Calculated properties

compound; symmetry; system; experiment; theory; remark; result
Nb1 Si2 Ti3; Cmmm, no. 65; -; -; AM05; -; average DOS within approximately ±0.2 eV of the Fermi level 0.798 states/eV per atom
2H-carborundum; P63mc, no. 186; -4.5% uniaxial strain along [0001]; "unstrained SiC (2H (wurtzite), P63mc): a = 3.08, c = 5.05 Å; unstrained SiC (2H wurtzite, P63mc): density 3.2 g/cm³ (single crystal, X-ray density, X-ray diffraction)"; DFT-r2SCAN; -; "lattice constant a 3.088 angstrom; lattice parameter c 4.820 angstrom; theoretical density 3.346 g cm⁻³; mean nearest-neighbour (NN) spacing 1.843 angstrom; shortest C–neighbor distance in the first coordination shell 1.843 angstrom; first-shell C bond distance (max.) 1.871 angstrom"
Ir1 Ni2 Pt1 Si2; P4mm, no. 99; -; -; DFT-r2SCAN; -; "theoretical density 12.51 g cm⁻³; mean nearest-neighbour (NN) spacing 2.324 angstrom; lattice constant a 3.517 angstrom; lattice parameter c 6.018 angstrom; mean bond length between the Pt site and its 13 nearest neighbours 2.759 angstrom"
dimagnesium silicide; Fm-3m, no. 225; -1.5% biaxial strain in the (110) plane; unstrained Mg2Si (Fm-3m): highest zone-centre phonon 266.9 cm⁻¹ (300 K, infrared-active TO mode); DFT-r2SCAN; without LO-TO splitting; top zone-centre optical mode 308 cm^-1
O8 Sn2 Ti1 V1; Immm, no. 71; -; -; PBEsol+SOC; doubtful: it includes the strain energy of another functional's geometry; mixing energy relative to VSnO4 and TiSnO4 in the Cmmm structure 5.898 meV/atom
In3 Ni2; P-3m1, no. 164; +1% biaxial strain in the (11-20) plane; -; BLYP; -; average DOS within approximately ±0.2 eV of the Fermi level 0.335 states/eV per atom
Cd1 Ge1 Li2 S2 Se2; C2, no. 5; -; -; DFT-r2SCAN; -; calculated energy band gap 2.3 eV
Bi1 Lu1 O3; R3c, no. 161; -; -; DFT-HSE06; -; calculated energy band gap 4.3 eV
SnSi2Ge3; Cm; +2% biaxial strain in the (001) plane, other dimensions held; -; GFN1-xTB (tight binding); -; min. optical phonon freq. at Γ (imag. as negative) 58.37 cm^-1
Al1 Cd1 O4 Sc1; R3m, no. 160; -; -; DFT-PBEsol; -; "isotropic shear modulus μ (Hill approximation) 35.78 GPa; polycrystalline Young's modulus (Hill) 100.2 GPa; c11 231.5 GPa; c12 119.3 GPa; c13 131.3 GPa"
Cd2 Mg1 Te4 Zn1; Pmm2, no. 25; -; -; DFT-PBEsol; doubtful; low-frequency dielectric constant 11
CsZn4BiAs2; P4/mmm; +2% uniaxial strain along [001], other dimensions held; -; HISS; -; min. optical phonon freq. at Γ (imag. as negative) -25.67 cm^-1
wurtzite boron monophosphide; P63mc, no. 186; -; BP (F-43m): band gap 2.0 eV (298 K); WC; -; calculated energy band gap 0.9 eV
S3 Se3 Sn2 Zr1; P3m1, no. 156; -; -; HSE06+D3(BJ); without LO-TO splitting; top zone-centre optical mode 348 cm^-1
Cs3 Rb1 Te2; P-4m2, no. 115; -; -; DFT-r2SCAN; -; E_f -1.2 eV per atom
P1 Ru1 Sr1; P4/nmm, no. 129; -2.4% biaxial strain in the (001) plane, other dimensions held; -; DFT-r2SCAN; without LO-TO splitting; top zone-centre optical mode 383 cm^-1
Nb3Co2Cu; P-3m1; +1% uniaxial strain along [11-20]; -; DFT-HSE06; -; cell volume per atom 14 Å³/atom
Na4 P2 Ra1; R-3m, no. 166; -; -; DFT-r2SCAN; without LO-TO splitting; top zone-centre optical mode 242 cm^-1
S1 Te3 Zn4; Amm2, no. 38; -; -; Stillinger-Weber (force field); -; cell volume per atom 26 Å³/atom
C2 P1 Sb1 Ti4; P-6m2, no. 187; -; -; DFT-PBEsol; without LO-TO splitting; top zone-centre optical mode 593 cm^-1
InAl4Sb4As; R3m; -; -; PET-OMat-S (machine-learned potential); -; min. optical phonon freq. at Γ (imag. as negative) 29.45 cm^-1
TiNbMoCo; F-43m; -; -; DFT-HSE06; -; min. optical phonon freq. at Γ (imag. as negative) 205.5 cm^-1
Al1 Ga1 Sb2; P2/m, no. 10; -; -; DFT-r2SCAN; -; E_f -0.1 eV per atom
In2Al4P5Sb; P3m1; -; -; PET-OMAD-S (machine-learned potential); -; E_f -0.3 eV per atom
NiAs-type MgTe; P63/mmc; +1.5% shear strain between [1-100] and [11-20]; -; DFT-r2SCAN; without LO-TO splitting; top zone-centre optical mode 308 cm^-1
Co1 Mo2 Nb3; P4/mmm, no. 123; -; -; PET-OMat-S (machine-learned potential); -; "c44 42.49 GPa; νH 0.365; polycrystalline longitudinal sound velocity 5.549 km s⁻¹; polycrystalline transverse sound velocity 2.558 km s⁻¹; Debye temperature from elastic wave velocities 339.0 K"
BaSrCdMoO6; F-43m; -; -; DFT-HSE06; without LO-TO splitting; top zone-centre optical mode 855 cm^-1
Fr4SeS5; Cm; -; -; rMS-RPBEl; doubtful; directionally averaged hole effective mass (harmonic mean) 6.335 m₀
Ca1 O4 Rb2 Th1; P2/m, no. 10; +3.6% biaxial strain in the (010) plane, other dimensions held; -; DFT-HSE06; -; calculated energy band gap 4.2 eV
Cl6 Mg1 Sb1 Tl1; P312, no. 149; -; -; PET-OMat-S (machine-learned potential); without LO-TO splitting; top zone-centre optical mode 271 cm^-1
TaNb3Se2; P4mm; -; -; vdW-DF-cx; -; cell volume per atom 18 Å³/atom
Cu1 Te4 Zn3; P-43m, no. 215; -2% biaxial strain in the (110) plane; -; DFT-r2SCAN; -; "theoretical density 5.934 g cm⁻³; mean nearest-neighbour (NN) spacing 2.568 angstrom; shortest Te–neighbor distance in the first coordination shell 2.538 angstrom; first-shell Te bond distance (max.) 2.623 angstrom; relative change in the (110) interplanar spacing 1.850 %"